Relaxed structures from a DFT study of interstitial N in HfSiO4 (I41/amd)

They can include metastable forms and reference structures, such as a clean host or a free molecule. Learned potentials proposed many of the starting structures, and made any amorphous part.

A periodic cell (Hf42NO168Si42, charge +1), relaxed in r2SCAN:
253
Lattice="-13.1625 0 5.9708 -6.5812 -13.1625 0 3.2906 3.2906 14.927" pbc="T T T"
O -4.513 -8.226 0.333
Si -3.287 -4.948 0.74
O -6.52 -12.953 0.919
O -6.588 -10.278 1.1
O -9.779 -12.726 1.847
O -3.293 -6.161 1.824
O -3.284 -3.728 1.817
N -6.59 -12.725 2.139
Si -6.578 -4.915 2.242
Hf -3.282 -1.659 2.239
Si -6.603 -11.026 2.494
O -1.221 -1.765 2.618
O -7.789 -8.247 2.67
O -5.373 -8.244 2.666
O -5.356 -1.634 2.654
O -11.953 -11.526 3.318
O -7.797 -4.921 3.316
O -5.362 -4.919 3.317
O -7.852 -11.163 3.47
O -5.334 -11.19 3.45
Hf -9.866 -4.941 3.726
Hf -3.294 -4.933 3.731
Si -6.578 -1.64 3.728
Hf -9.918 -11.501 3.768
Si -6.58 -8.178 3.762
O -9.866 -7.011 4.145
O -3.299 -7.005 4.145
O -9.863 -2.869 4.135
O -3.298 -2.857 4.143
O -3.261 -0.423 4.142
O -9.922 -9.435 4.158
O -13.17 -9.478 4.806
O -13.165 -7.059 4.802
O -6.581 -6.958 4.817
O -6.584 -2.851 4.811
O -6.587 -0.427 4.811
O -0.003 -0.383 4.775
O -6.574 -9.372 4.883
Hf -13.186 -11.537 5.236
Si -9.882 -8.22 5.235
Hf -13.162 -5.035 5.191
Hf -6.583 -4.909 5.231
Si -9.87 -1.652 5.211
Si -3.288 -1.641 5.224
Hf -6.589 -11.477 5.337
O -17.709 -11.527 5.64
O -15.266 -11.539 5.645
O -11.106 -11.527 5.648
O -11.093 -4.957 5.632
O -8.659 -4.933 5.635
O -4.508 -4.925 5.635
O -2.074 -4.925 5.63
O -8.672 -11.536 5.687
O -15.242 -8.244 6.304
O -11.097 -8.228 6.314
O -8.661 -8.221 6.312
O -4.502 -8.218 6.311
O -11.104 -1.682 6.273
O -8.668 -1.632 6.308
O -4.51 -1.636 6.299
O -2.075 -1.638 6.305
Hf -13.157 -1.92 6.628
Si -16.487 -11.519 6.722
Si -9.899 -11.524 6.743
Hf -13.166 -8.275 6.721
Hf -6.583 -8.196 6.738
Si -9.875 -4.946 6.713
Si -3.289 -4.928 6.711
Hf -6.582 -1.646 6.718
O -13.172 -10.326 7.135
O -13.165 -6.235 7.133
O -6.582 -6.139 7.135
O -13.161 -3.858 7.098
O -6.587 -3.71 7.134
O -6.592 0.416 7.138
O -0.003 0.432 7.146
O -6.585 -10.298 7.163
O -16.46 -10.299 7.797
O -9.889 -10.302 7.813
O -9.874 -6.157 7.798
O -3.289 -6.145 7.788
O -9.875 -3.728 7.791
O -3.291 -3.714 7.793
O -9.966 0.434 7.813
O -3.316 0.425 7.819
Si -13.164 -11.535 8.22
Hf -16.443 -8.227 8.216
Hf -9.877 -8.229 8.218
Hf -3.285 -8.223 8.198
Si -13.163 -5.037 8.222
Si -6.583 -4.925 8.215
Hf -9.875 -1.661 8.209
Hf -3.292 -1.644 8.213
Si -0.002 1.639 8.237
O -11.946 -8.252 8.633
O -14.38 -8.248 8.628
O -7.797 -8.224 8.627
O -5.364 -8.222 8.626
O -11.94 -1.762 8.588
O -7.805 -1.641 8.627
O -5.37 -1.649 8.621
O -1.216 -1.647 8.617
O -14.384 -11.528 9.292
O -11.952 -11.524 9.301
O -14.38 -4.968 9.287
O -11.946 -4.968 9.288
O -7.799 -4.932 9.292
O -5.365 -4.93 9.289
O -1.221 1.638 9.304
O 1.222 1.638 9.294
Hf -16.419 -11.503 9.734
Si -13.163 -8.238 9.71
Si -6.58 -8.227 9.707
Hf -9.868 -4.94 9.702
Hf -3.289 -4.927 9.688
Si 0.001 -1.652 9.696
Si -13.162 -1.617 9.665
Si -6.584 -1.646 9.704
Hf -3.295 1.645 9.715
O -16.42 -9.435 10.129
O -9.863 -9.445 10.125
O -9.868 -7.012 10.118
O -3.289 -7.005 10.092
O -9.864 -2.863 10.114
O -3.291 -2.858 10.111
O -9.904 -0.426 10.111
O -3.29 -0.427 10.121
O -13.165 -9.45 10.793
O -6.577 -9.446 10.783
O -13.162 -7.013 10.782
O -6.583 -7.011 10.787
O -6.584 -2.863 10.783
O -13.161 -2.829 10.778
O -6.581 -0.43 10.784
O 0.003 -0.438 10.78
Si -16.447 -8.216 11.202
Si -9.867 -8.226 11.199
Si -3.292 -8.225 11.156
Hf -13.161 -4.924 11.191
Hf -6.581 -4.935 11.195
Si -9.877 -1.644 11.193
Si -3.291 -1.645 11.194
Hf -6.568 1.641 11.207
Hf 0.002 1.635 11.195
O -17.663 -11.538 11.648
O -15.229 -11.526 11.612
O -11.087 -4.934 11.602
O -8.652 -4.944 11.607
O -4.507 -4.923 11.597
O -2.072 -4.924 11.594
O -4.5 1.648 11.615
O -2.067 1.647 11.613
O 2.076 1.605 11.583
O -4.505 -8.209 12.244
O -15.233 -8.216 12.281
O -11.081 -8.226 12.28
O -8.649 -8.226 12.281
O -11.091 -1.64 12.273
O -8.657 -1.64 12.269
O -4.505 -1.643 12.276
O -2.074 -1.646 12.274
Hf -13.156 -8.224 12.687
Hf -6.589 -8.232 12.681
Si -9.87 -4.941 12.682
Si -3.288 -4.911 12.667
Hf -0.003 -1.659 12.68
Hf -13.164 -1.65 12.672
Hf -6.582 -1.65 12.686
Si -9.855 1.636 12.704
Si -3.281 1.652 12.691
O -13.154 -10.303 13.102
O -6.563 -10.306 13.094
O -6.566 -6.163 13.109
O -13.159 -6.148 13.092
O -13.162 -3.717 13.092
O -6.577 -3.727 13.098
O -6.572 0.425 13.1
O 0.003 0.419 13.097
O -3.289 -6.133 13.74
O -16.439 -10.304 13.771
O -9.859 -10.296 13.772
O -9.866 -6.157 13.764
O -9.87 -3.725 13.759
O -3.288 -3.706 13.763
O -9.851 0.421 13.782
O -3.279 0.436 13.769
Hf -3.288 -8.192 14.059
Hf -9.864 -8.226 14.185
Si -13.161 -4.934 14.173
Si -6.576 -4.939 14.181
Hf -9.871 -1.657 14.177
Hf -3.288 -1.625 14.174
Si -6.569 1.642 14.179
Si 0.009 1.639 14.171
O -14.373 -8.226 14.59
O -11.938 -8.227 14.593
O -7.767 -8.245 14.6
O -5.318 -8.248 14.606
O -11.945 -1.65 14.587
O -7.793 -1.658 14.588
O -1.214 -1.651 14.588
O -5.359 -1.649 14.592
O 1.244 1.619 15.232
O -14.377 -4.935 15.252
O -11.945 -4.937 15.253
O -7.793 -4.939 15.26
O -5.357 -4.933 15.262
O -7.785 1.64 15.256
O -5.353 1.643 15.259
O -1.194 1.659 15.265
Hf -3.29 -4.874 15.647
Si -13.157 -8.229 15.668
Si -6.549 -8.229 15.679
Hf -9.872 -4.944 15.661
Si -6.578 -1.654 15.668
Hf -9.86 1.627 15.665
Hf -3.281 1.652 15.672
O -16.452 -9.454 16.076
O -9.866 -9.444 16.087
O -9.868 -7.016 16.084
O -9.871 -2.881 16.073
O -3.289 -2.847 16.093
O -9.869 -0.45 16.083
O -3.282 -0.417 16.082
O -13.162 -9.446 16.749
O -13.164 -2.868 16.748
O -6.582 -0.438 16.748
O -13.16 -7.015 16.751
O -6.579 -7.006 16.751
O -6.572 -2.87 16.751
Si -9.878 -8.23 17.165
Hf -13.162 -4.941 17.157
Hf -6.591 -4.936 17.171
Si -9.87 -1.67 17.155
Hf -6.572 1.636 17.154
O -11.093 -4.963 17.571
O -8.659 -4.954 17.571
O -8.646 1.608 17.553
O -4.5 1.648 17.574
O -15.239 -8.212 18.213
O -11.094 -8.235 18.246
O -11.086 -1.685 18.237
O -8.654 -1.685 18.236
Hf -13.157 -8.234 18.646
Si -9.877 -4.979 18.645
Si -9.867 1.617 18.62
O -13.176 -6.167 19.075
O -13.163 -3.732 19.066
O -6.592 2.858 19.063
O -9.867 0.367 19.69
O -9.873 2.844 19.661
Si -13.166 -4.946 20.149
O -11.941 -1.669 20.557

A periodic cell (Hf42NO168Si42, charge +3), relaxed in r2SCAN with forces of up to 0.11 eV/Å left:
253
Lattice="-13.1625 0 5.9708 -6.5812 -13.1625 0 3.2906 3.2906 14.927" pbc="T T T"
O -4.466 -8.236 0.3
Si -3.287 -4.949 0.741
O -6.8 -10.218 1.085
O -6.226 -12.737 1.293
O -3.287 -6.169 1.817
O -3.28 -3.733 1.824
O -9.893 -12.705 1.903
Si -7.895 -10.204 2.24
Si -6.583 -4.919 2.243
Hf -3.291 -1.686 2.247
O -5.388 -8.21 2.583
O -1.199 -1.642 2.631
N 0.477 0.488 2.554
O -5.357 -1.641 2.667
O -7.813 -8.604 2.764
O -11.94 -11.48 3.312
O -7.803 -4.928 3.315
O -5.365 -4.946 3.316
O -7.911 -11.293 3.404
Hf -3.285 -4.963 3.733
Si -6.58 -1.641 3.741
Si -6.463 -8.274 3.776
Hf -9.87 -4.886 3.758
Hf -9.981 -11.618 3.893
O -9.96 -9.467 4.097
O -9.849 -7.028 4.12
O -3.298 -7.04 4.126
O -3.28 -2.888 4.141
O -9.87 -2.841 4.155
O -3.275 -0.472 4.186
O -13.167 -9.461 4.808
O -6.419 -9.513 4.805
O -13.162 -7.027 4.803
O -6.619 -7.035 4.771
O -6.584 -2.863 4.813
O -6.572 -0.422 4.818
O -0.02 -0.427 4.858
Si -9.869 -8.263 5.205
Hf -13.164 -4.969 5.206
Hf -6.58 -4.927 5.219
Si -9.869 -1.628 5.238
Hf -13.213 -11.527 5.252
Hf -6.617 -11.544 5.324
Si -3.284 -1.704 5.255
O -17.687 -11.457 5.639
O -15.256 -11.516 5.642
O -4.509 -4.954 5.627
O -2.076 -4.952 5.625
O -11.085 -4.944 5.635
O -8.657 -4.944 5.628
O -11.115 -11.558 5.689
O -8.689 -11.549 5.696
O -8.629 -8.298 6.257
O -15.21 -8.241 6.305
O -11.072 -8.239 6.295
O -4.513 -8.216 6.298
O -11.087 -1.657 6.32
O -4.51 -1.675 6.313
O -2.074 -1.673 6.33
O -8.65 -1.647 6.313
Si -16.472 -11.514 6.721
Hf -13.135 -8.245 6.72
Hf -6.572 -8.225 6.746
Si -9.867 -4.958 6.717
Si -3.291 -4.95 6.707
Hf -13.156 -1.783 6.715
Hf -6.573 -1.656 6.732
Si -9.898 -11.539 6.785
O -13.16 -10.316 7.139
O -6.588 -10.317 7.142
O -13.153 -6.188 7.125
O -6.588 -6.161 7.112
O -13.166 -3.777 7.116
O -6.586 -3.732 7.122
O -6.591 0.419 7.144
O 0.003 0.434 7.154
O -16.443 -10.31 7.814
O -9.887 -10.308 7.827
O -9.86 -6.18 7.786
O -3.291 -6.165 7.785
O -9.858 -3.744 7.797
O -3.294 -3.734 7.79
O -9.872 0.421 7.794
O -3.305 0.408 7.84
Si -13.134 -11.53 8.22
Hf -16.413 -8.23 8.206
Hf -9.866 -8.237 8.222
Hf -3.285 -8.23 8.198
Si -13.155 -4.986 8.214
Si -6.585 -4.947 8.204
Hf -9.845 -1.687 8.214
Hf -3.285 -1.662 8.231
Si 0.001 1.642 8.247
O -14.367 -8.247 8.628
O -11.935 -8.242 8.621
O -7.789 -8.228 8.617
O -5.368 -8.225 8.621
O -11.92 -1.782 8.641
O -7.788 -1.653 8.632
O -5.361 -1.653 8.63
O -1.209 -1.645 8.632
O -18.6 -11.704 9
O -14.356 -11.526 9.301
O -11.935 -11.523 9.31
O -14.377 -4.962 9.281
O -11.938 -4.955 9.285
O -7.794 -4.949 9.29
O -5.368 -4.946 9.28
O -1.217 1.647 9.313
O 1.219 1.652 9.315
Hf -16.347 -11.536 9.688
Si -13.146 -8.238 9.707
Si -6.579 -8.223 9.708
Hf -9.862 -4.949 9.706
Hf -3.294 -4.935 9.672
Si -13.156 -1.626 9.706
Si -6.571 -1.648 9.713
Si 0.009 -1.639 9.707
Hf -3.282 1.641 9.741
O -16.483 -9.466 10.105
O -9.855 -9.442 10.134
O -9.86 -7.016 10.119
O -3.289 -7.002 10.104
O -9.838 -2.875 10.12
O -3.287 -2.862 10.118
O -9.884 -0.438 10.102
O -3.287 -0.428 10.133
O -13.153 -9.454 10.785
O -6.577 -9.434 10.794
O -13.153 -7.019 10.778
O -6.577 -7.011 10.797
O -13.186 -2.852 10.784
O -6.576 -2.863 10.793
O -6.577 -0.429 10.792
O 0.015 -0.424 10.791
Si -16.456 -8.246 11.191
Si -9.86 -8.224 11.208
Si -3.288 -8.219 11.173
Hf -13.156 -4.935 11.188
Hf -6.577 -4.93 11.192
Si -9.868 -1.654 11.194
Si -3.285 -1.646 11.201
Hf -6.555 1.643 11.224
Hf 0.008 1.645 11.216
O -17.683 -11.539 11.531
O -15.246 -11.522 11.594
O -8.638 -4.951 11.619
O -11.078 -4.933 11.603
O -4.506 -4.913 11.588
O -2.062 -4.917 11.575
O -4.495 1.655 11.63
O -2.062 1.653 11.627
O 2.08 1.685 11.642
O -15.237 -8.246 12.262
O -11.077 -8.223 12.287
O -8.645 -8.214 12.298
O -4.488 -8.211 12.279
O -11.089 -1.654 12.267
O -8.654 -1.636 12.275
O -4.5 -1.639 12.287
O -2.069 -1.631 12.282
Si -3.278 -4.903 12.632
Si -16.483 -11.521 12.66
Hf -13.159 -8.227 12.68
Hf -6.579 -8.229 12.668
Si -9.864 -4.933 12.684
Hf -13.162 -1.669 12.702
Hf -6.582 -1.643 12.69
Hf 0.005 -1.643 12.684
Si -3.275 1.67 12.704
O -13.161 -10.301 13.104
O -6.596 -10.293 13.115
O -13.16 -6.159 13.089
O -13.16 -3.729 13.09
O -6.577 -3.722 13.112
O -6.578 0.433 13.11
O 0.01 0.43 13.117
O -6.508 -6.169 13.155
O -16.489 -10.303 13.738
O -3.262 -6.114 13.721
O -3.252 -3.692 13.731
O -9.901 0.433 13.749
O -9.854 -10.282 13.787
O -9.87 -6.143 13.775
O -9.865 -3.717 13.768
O -3.28 0.453 13.783
Hf -3.258 -8.179 14.116
Hf -9.88 -8.214 14.189
Si -13.171 -4.945 14.165
Si -6.542 -4.924 14.201
Hf -9.873 -1.634 14.172
Hf -3.287 -1.589 14.166
Si 0.004 1.648 14.19
Si -6.583 1.652 14.19
O -5.292 -8.396 14.616
O -14.378 -8.23 14.582
O -11.94 -8.222 14.596
O -7.77 -8.18 14.636
O -1.222 -1.657 14.601
O -11.939 -1.646 14.595
O -7.795 -1.626 14.597
O -5.355 -1.625 14.603
O -14.382 -4.938 15.243
O -11.954 -4.934 15.248
O -7.775 -4.946 15.287
O -5.339 -4.837 15.312
O -7.804 1.655 15.266
O -5.364 1.658 15.269
O -1.201 1.657 15.285
O 1.226 1.661 15.274
Hf -3.191 -4.831 15.527
Si -6.536 -8.339 15.637
Hf -9.91 -4.924 15.643
Si -13.165 -8.221 15.664
Si -6.578 -1.589 15.666
Hf -9.873 1.653 15.676
Hf -3.291 1.664 15.686
O -16.451 -9.438 16.074
O -9.861 -9.429 16.096
O -9.87 -6.994 16.095
O -9.858 -2.86 16.085
O -3.325 -2.867 16.105
O -9.866 -0.416 16.089
O -3.279 -0.421 16.086
O -6.204 -6.984 16.638
O -13.165 -7.006 16.744
O -13.162 -9.429 16.756
O -13.155 -2.856 16.754
O -6.588 -2.811 16.762
O -6.582 -0.398 16.765
Hf -13.169 -4.928 17.143
Si -9.882 -8.212 17.168
Hf -6.726 -4.778 17.165
Si -9.865 -1.638 17.161
Hf -6.585 1.672 17.174
O -11.099 -4.941 17.564
O -8.688 -4.933 17.57
O -8.652 1.68 17.604
O -4.504 1.658 17.585
O -15.241 -8.218 18.239
O -11.077 -1.647 18.247
O -8.647 -1.649 18.245
O -11.086 -8.228 18.256
Hf -13.157 -8.214 18.642
Si -9.909 -4.954 18.662
Si -9.864 1.681 18.688
O -13.138 -6.152 19.053
O -13.138 -3.716 19.063
O -6.586 2.885 19.093
O -9.869 0.433 19.747
O -9.849 2.878 19.817
Si -13.109 -4.938 20.126
O -11.941 -1.655 20.561

A periodic cell (Hf42NO168Si42, charge +5), relaxed in r2SCAN with forces of up to 0.11 eV/Å left:
253
Lattice="-13.1625 0 5.9708 -6.5812 -13.1625 0 3.2906 3.2906 14.927" pbc="T T T"
O -4.489 -8.245 0.292
Si -3.287 -4.965 0.722
O -6.368 -12.594 1.202
O -6.451 -10.484 1.49
O -3.286 -6.186 1.8
O -3.279 -3.753 1.807
O -9.889 -12.704 1.896
N -6.092 -11.616 1.938
Si -6.588 -4.894 2.239
Hf -3.306 -1.726 2.21
O -7.808 -8.386 2.631
O -5.359 -8.129 2.559
O -1.216 -1.639 2.622
O -5.36 -1.649 2.657
Si -8.213 -9.943 3.232
O -11.948 -11.47 3.316
O -7.806 -4.955 3.314
O -5.373 -4.963 3.311
O -8.001 -11.529 3.463
Si -6.463 -8.148 3.695
Hf -3.282 -5.001 3.716
Hf -9.878 -4.87 3.746
Si -6.587 -1.637 3.728
Hf -10.055 -11.853 3.915
O -9.842 -7.056 4.081
O -3.304 -7.063 4.119
O -3.281 -2.965 4.135
O -9.56 -9.516 4.182
O -9.868 -2.843 4.15
O -3.323 -0.599 4.182
O -6.828 -9.63 4.353
O -13.172 -9.471 4.797
O -6.571 -7.075 4.842
O -13.145 -7.041 4.787
O -6.597 -2.864 4.798
O -6.559 -0.422 4.811
O -0.023 -0.449 4.791
Hf -13.232 -11.527 5.246
Si -9.791 -8.197 5.236
Hf -13.167 -4.985 5.185
Hf -6.578 -4.899 5.226
Si -9.878 -1.624 5.226
Hf -6.677 -11.663 5.321
Si -3.297 -1.819 5.271
O -17.716 -11.492 5.63
O -15.267 -11.517 5.618
O -11.082 -4.959 5.616
O -8.657 -4.967 5.625
O -4.52 -4.973 5.626
O -2.084 -4.983 5.623
O -11.14 -11.575 5.696
O -8.723 -11.645 5.736
O -11.047 -8.306 6.231
O -4.574 -8.297 6.238
O -15.217 -8.256 6.293
O -8.59 -8.212 6.312
O -11.101 -1.65 6.303
O -4.518 -1.732 6.321
O -2.073 -1.71 6.319
O -8.662 -1.635 6.303
Si -16.474 -11.526 6.69
Hf -13.133 -8.253 6.691
Si -9.873 -4.963 6.713
Si -3.299 -4.974 6.705
Hf -13.151 -1.819 6.726
Hf -6.589 -1.647 6.727
Si -9.933 -11.558 6.807
Hf -6.566 -8.15 6.857
O -13.165 -10.315 7.124
O -6.61 -10.303 7.051
O -13.146 -6.201 7.103
O -6.578 -6.13 7.144
O -13.167 -3.788 7.118
O -6.595 -3.715 7.115
O -6.603 0.422 7.136
O -0.01 0.425 7.14
O -16.502 -10.324 7.788
O -9.893 -10.307 7.821
O -9.876 -6.187 7.783
O -3.319 -6.197 7.772
O -3.295 -3.761 7.794
O -9.877 -3.742 7.784
O -9.886 0.424 7.776
O -3.352 0.389 7.857
Si -13.132 -11.525 8.21
Si -6.596 -11.488 8.205
Hf -3.265 -8.255 8.178
Hf -16.383 -8.234 8.182
Si -13.158 -5.011 8.206
Si -6.587 -4.905 8.221
Hf -9.863 -1.681 8.2
Hf -3.298 -1.684 8.241
Hf -9.866 -8.24 8.253
O -14.359 -8.256 8.611
O -11.928 -8.245 8.596
O -5.365 -8.221 8.64
O -11.963 -1.681 8.602
O -1.217 -1.654 8.622
O -7.805 -1.644 8.62
O -5.374 -1.649 8.623
O -7.779 -8.225 8.656
O -18.666 -11.739 8.995
O -14.358 -11.514 9.284
O -11.938 -11.516 9.303
O -14.38 -4.994 9.271
O -11.944 -4.97 9.277
O -7.805 -4.93 9.29
O -5.372 -4.925 9.296
O -1.227 1.673 9.277
O 1.202 1.684 9.276
Hf -16.327 -11.549 9.664
Si -13.138 -8.247 9.69
Si -6.568 -8.222 9.749
Hf -9.876 -4.947 9.704
Hf -3.299 -4.949 9.684
Si -13.173 -1.683 9.69
Si -6.587 -1.639 9.701
Si 0.001 -1.644 9.7
Hf -3.287 1.63 9.744
O -16.504 -9.479 10.07
O -9.843 -9.441 10.138
O -9.849 -7.02 10.125
O -3.294 -7.019 10.079
O -9.88 -2.869 10.097
O -3.289 -2.88 10.124
O -9.896 -0.437 10.086
O -3.283 -0.441 10.133
O -13.149 -9.458 10.771
O -6.574 -9.437 10.817
O -13.147 -7.034 10.769
O -6.575 -7.003 10.813
O -13.185 -2.886 10.771
O -6.584 -2.853 10.779
O -6.59 -0.417 10.777
O 0.01 -0.422 10.774
Si -3.295 -8.243 11.124
Si -16.473 -8.276 11.174
Si -9.85 -8.225 11.221
Hf -13.166 -4.967 11.184
Hf -6.588 -4.916 11.187
Si -9.887 -1.654 11.178
Si -3.287 -1.657 11.2
Hf -6.561 1.645 11.218
Hf 0.007 1.644 11.2
O -17.733 -11.526 11.47
O -15.274 -11.525 11.568
O -4.507 -4.96 11.619
O -2.071 -4.983 11.615
O -11.092 -4.945 11.595
O -8.652 -4.943 11.611
O -4.494 1.663 11.624
O -2.059 1.657 11.617
O 2.076 1.658 11.614
O -4.493 -8.239 12.241
O -11.113 -1.656 12.248
O -15.263 -8.263 12.253
O -11.068 -8.225 12.291
O -8.637 -8.213 12.325
O -8.673 -1.642 12.258
O -4.503 -1.643 12.28
O -2.071 -1.637 12.28
Si -16.526 -11.527 12.618
Hf -13.149 -8.234 12.667
Hf -6.589 -8.213 12.709
Si -3.288 -4.956 12.677
Si -9.878 -4.934 12.675
Hf -13.165 -1.709 12.714
Hf -6.592 -1.624 12.66
Hf 0.008 -1.643 12.676
Si -3.272 1.681 12.696
O -13.171 -10.295 13.085
O -6.575 -10.27 13.14
O -13.175 -6.172 13.087
O -6.528 -6.149 13.12
O -13.178 -3.745 13.088
O -6.585 -3.699 13.083
O -6.584 0.446 13.09
O 0.012 0.44 13.101
O -16.519 -10.314 13.702
O -3.257 -3.707 13.743
O -9.945 0.429 13.711
O -9.835 -10.274 13.785
O -9.873 -6.14 13.773
O -3.298 -6.141 13.837
O -9.89 -3.717 13.756
O -3.28 0.464 13.774
Hf -3.269 -8.266 13.988
Si -6.554 -4.908 14.149
Hf -3.289 -1.57 14.142
Hf -9.854 -8.206 14.208
Si -13.19 -4.959 14.166
Hf -9.881 -1.638 14.152
Si -6.59 1.661 14.175
Si 0.01 1.651 14.185
O -14.372 -8.235 14.569
O -11.927 -8.223 14.586
O -11.95 -1.664 14.582
O -1.226 -1.661 14.59
O -7.803 -1.593 14.568
O -5.356 -1.598 14.577
O -5.23 -8.258 14.665
O -7.692 -8.094 14.705
O -11.969 -4.938 15.243
O -7.787 -4.912 15.238
O -7.817 1.657 15.242
O -14.395 -4.952 15.254
O -5.348 -4.845 15.254
O -1.199 1.639 15.278
O -5.371 1.671 15.252
O 1.232 1.651 15.271
Hf -3.215 -4.758 15.547
Si -13.154 -8.218 15.648
Hf -9.937 -4.927 15.63
Si -6.583 -1.535 15.628
Hf -9.883 1.628 15.64
Si -6.443 -8.213 15.74
Hf -3.299 1.673 15.678
O -16.451 -9.461 16.035
O -9.842 -9.423 16.091
O -9.876 -6.989 16.091
O -9.842 -2.875 16.075
O -3.333 -2.835 16.081
O -9.879 -0.431 16.062
O -3.289 -0.405 16.082
O -13.162 -9.426 16.741
O -13.16 -7.006 16.735
O -6.589 -2.767 16.712
O -6.136 -6.919 16.833
O -13.169 -2.858 16.752
O -6.576 -0.373 16.753
Hf -6.731 -4.702 17.025
Hf -13.171 -4.929 17.149
Si -9.864 -1.649 17.143
Si -9.882 -8.207 17.16
Hf -6.59 1.683 17.159
O -8.637 -4.992 17.585
O -11.082 -4.942 17.551
O -8.658 1.656 17.586
O -4.51 1.674 17.577
O -15.246 -8.239 18.191
O -11.089 -8.236 18.244
O -11.076 -1.659 18.23
O -8.642 -1.654 18.225
Hf -13.149 -8.219 18.609
Si -9.888 -4.967 18.643
Si -9.871 1.63 18.665
O -13.143 -6.166 19.05
O -13.145 -3.726 19.056
O -6.601 2.886 19.076
O -9.87 0.4 19.74
O -9.868 2.834 19.791
Si -13.127 -4.947 20.12
O -11.941 -1.669 20.545
